compound	symmetry	case	experiment	functional	remark	result
β-N₄Sn₃	-	-	-	SCAN	doubtful	hole conductivity effective mass (directional harmonic mean) 2.491 m₀
Co₃NiSi₈	I4/mmm	-	-	GFN1-xTB (tight binding)	-	atomic volume 13.9 Å^3/atom
HfPtS4	P2/m	-	-	GW (G0W0 from PBE)	-	theoretical smallest direct gap 1.775 eV
Ni3B	Pnma	-2.4% uniaxial strain along [010]	unstrained Ni3B (Pnma): volume = 9.48 Å³/atom (293 K, diffraction)	r²SCAN	-	atomic volume 9.1 Å^3/atom
GeO₈Si₂Sn	P1	uniaxially strained by +1.5% along [001]	-	rigid-ion Morse (force field)	doubtful	uniaxial stress (tension positive) 0.503 GPa
Ir₂Si₂Y	I4/mmm	-	Ir2Si2Y (P4/nmm): volume = 16.12 Å³/atom (293 K, diffraction)	SCAN	-	atomic volume 16.0 Å^3/atom
Cu2InGaO4	P-3m1	-	-	PBE	-	bulk modulus B_0 130 GPa
Cd5HgSe3Te3	Cm	+0.5% uniaxial strain along [100]	-	r²SCAN	-	energy relative to the unstrained structure 0.092 meV per atom; uniaxial stress (tension positive) 0.202 GPa
LaYAl2O6	R32	-1.6% biaxial strain in the (0001) plane	-	PBE	-	strain along the (0001) plane normal 0.791 %
C₄NbTa₃	Cmmm	-	-	PBE	-	density of states N(E) averaged over approximately E_F ± 0.2 eV 0.325 states/eV per atom
Cu₂Sb₂Se₅	-	nanosheet, -1% equibiaxial in-plane strain	-	SevenNet-0 (machine-learned potential)	-	energy relative to the unstrained structure 1.060 meV per atom; average in-plane stress (tensile positive) -1.188 N/m
GeSi	R-3m	biaxially strained by +0.75% in the (0001) plane	-	Tersoff (force field)	-	atomic volume 21.5 Å^3/atom
Ba₂O₉SrZr₃	P-3m1	-	-	PBE	-	ρ_calc 5.761 g/cm³; mean distance to the closest neighbouring atom 2.279 Å; lattice constant a 5.964 Å; unit cell dimension c 7.299 Å; mean bond length between the Zr site and its 3 nearest neighbours 2.107 Å
CoGe	F-43m	-	-	LAK	doubtful: it includes the strain energy of another functional's geometry	ΔE_f 0.84 eV/atom
rock-salt IRb	-	1.5 GPa	IRb (rocksalt, Fm-3m) at ambient pressure: band gap = 6.1 eV	PBE0@PBE	-	theoretical band gap 5.76 eV
H₄Li₂Pt	I4/mmm	-	-	PBE	-	electron band mass 0.35 m₀